Simulation summary

At the HSE12s level, the (1 1 0) facet of tetragonal Sr3CaZn2 in P4/mmm, tetragonal (film 10.9 angstroms in thickness) shows an electronic DOS in a window of about ±0.2 eV centered on the Fermi energy of 0.849 states/eV per atom.

According to r²SCAN, orthorhombic YSc6Se7S in Pmm2, orthorhombic (dopants far apart) has a shortest S–S distance of 6.665 Å.

At the r²SCAN+rVV10 level, a neutral copper vacancy defect in tetragonal Li2Cu2TiS4 in I-42m, tetragonal (36-atom supercell) (remark: doubtful) shows a total spin magnetic moment of the cell of 0.347 μB and a maximum local spin moment of 0.059 μB.

According to LDA, an antimony substitutional on germanium in A15 Mo3Ge in Pm-3n, cubic (1 out of 8) (remark: doubtful: it includes the strain energy of another functional's geometry) has an energy of substitution of 1.25 eV.

At the optPBE-vdW level, Sr2InAu3Sn4 in P-4m2 shows an electronic DOS in a window of about ±0.4 eV centered on the Fermi energy of 0.327 states/eV per atom.

According to HSE06, rhombohedral LiBa5Nb4O15 in R-3m, rhombohedral has an electronic DOS in a window of about ±0.4 eV centered on the Fermi energy of 0.141 states/eV per atom.

According to optB86b-vdW, a gold substitutional on chromium in C40 CrSi2 (1 out of 9) has a total spin magnetic moment of the cell of 0.975 μB and a maximum local spin moment of 0.351 μB.

According to r²SCAN+SOC, the (1 0 0) facet of orthorhombic Cu2GeS3 in Imm2, orthorhombic (film 7.5 angstroms in thickness) has an E_vac − E_CBM of 4.96 eV.

According to r²SCAN, orthorhombic CsCaI3 in Cmcm, orthorhombic has a computed largest gap near E_F of 3.966 eV and a computed occupied-unoccupied gap of 3.966 eV.

At the r²SCAN+D4 level, a gold substitutional on cadmium (next to 4 Se) in monoclinic Cd3Zn2Se2Te3 in Cm, monoclinic (1 out of 9) (remark: doubtful: it includes the strain energy of another functional's geometry) shows an energy of substitution of 2.32 eV.

According to HSEsol, an ultrathin sheet of monoclinic HfZrS3Se in C2/m, monoclinic (1-layer) has a computed band gap of 1.53 eV.

Measurements on MgS (rock salt, Fm-3m) find a formation enthalpy of -346 kJ/mol. At the GGA-PBEsol level, tetragonal MgS in P4_2/mnm, tetragonal shows an E_form of -1.40 eV per atom.

At the HSEsol level, a neutral Bi interstitial in Pd8In2Bi in P4/mmm (33-atom cell) shows an electronic DOS in a window of about ±0.4 eV centered on the Fermi energy of 0.271 states/eV per atom.

Experimentally, CaGeO3 (P-1) has a formation enthalpy of -1280 kJ/mol (298 K, thermochemical tables). According to HSE06, monoclinic CaGeO3 in C2/c, monoclinic has an E_form of -2.39 eV per atom.

According to mBEEF, N substituting for O (site 3 of 3) in Ru2O5 in C2/c (1 in 20) has an electronic DOS in a window of about ±0.4 eV centered on the Fermi energy of 0.597 states/eV per atom.

At the GGA-PBEsol level, a neutral sodium-on-tin antisite defect (3-fold site) in rhombohedral KNaSn2Cl6 in R3, rhombohedral (30-atom supercell) shows an avg. 1NN radial relaxation around the defect (+ outward, − inward) of 0.139 Å and a largest host-atom relaxation distance of 0.490 Å.

According to PET-OMat-S (machine-learned potential), the (1 0 0) facet of orthorhombic Pd3Ag4 in Immm, orthorhombic (film 4.2 angstroms in thickness) has a surface energy γ of 1.18 J/m^2.

According to HSE06, the (1 0 1) facet of tetragonal IrNiCu4 in P4/mmm, tetragonal (film 10.1 angstroms in thickness) (remark: doubtful: it includes the strain energy of another functional's geometry) has a surface energy γ of 1.78 J/m^2.

At the GGA-PBEsol level, a neutral nitrogen vacancy defect (site 4 of 6) in triclinic TiNb2V3N6 in P1, triclinic (36-atom supercell, referenced to the pure elements) shows an E_form of 1.87 eV.

At the DD-r²SCANH level, a neutral tin vacancy defect in cubic CaCu3Sn4O12 in Im-3, cubic (40-atom supercell) (remark: doubtful) shows a computed largest gap near E_F of 1.318 eV.

At the HSE06 level, orthorhombic Ta4Re2MoIr in Pmmm, orthorhombic (remark: doubtful: the cell and its end members may not have kept one structure) shows an energy relative to the composition-weighted average of Ta4Mo3Ir and Ta4Re3Ir in their Pmmm forms of -30.63 meV per atom.

At the r²SCAN level, a neutral zinc vacancy defect (site 1 of 3) in tetragonal La2Zn4InGa3 in P-4m2, tetragonal (30-atom supercell, referenced to the pure elements) shows an E_form of 1.48 eV.

According to rev-vdW-DF2, orthorhombic SiSn in Fmmm, orthorhombic has an electronic DOS in a window of about ±0.2 eV centered on the Fermi energy of 0.089 states/eV per atom.

At the HSEsol level, neutral interstitial oxygen in cubic AuAg7 in Fm-3m, cubic (32-atom supercell) (remark: doubtful) shows an electronic DOS in a window of about ±0.4 eV centered on the Fermi energy of 0.240 states/eV per atom.